BaTi2Nb2O6 (space group P4/mmm) / DFT (r2SCAN) / V/N: 13 Å^3/atom
chalcopyrite AgGaTe2 / r²SCAN+rVV10 / V/N: 30 Å^3/atom [experiment: volume 29.51 Å³/atom (diffraction)]
Nb2PtTe6 (space group C2/m) / optB86b-vdW / V/N: 27 Å^3/atom
CaCo2Ge2 (space group I4/mmm) / DFT (r2SCAN) / V/N: 16 Å^3/atom
NaInTe2 (space group I-42d) / r²SCAN+rVV10 / V/N: 37 Å^3/atom [experiment: NaInTe2 (I4/mcm): volume 31.53 Å³/atom (diffraction)]
As3O3S (space group R-3) / DFT (r2SCAN) / V/N: 18 Å^3/atom
Ag7Au2 (space group P-31m) / DFT (r2SCAN) / V/N: 17 Å^3/atom
Tb2RhIr (space group Fm-3m) / DFT (r2SCAN) / V/N: 20 Å^3/atom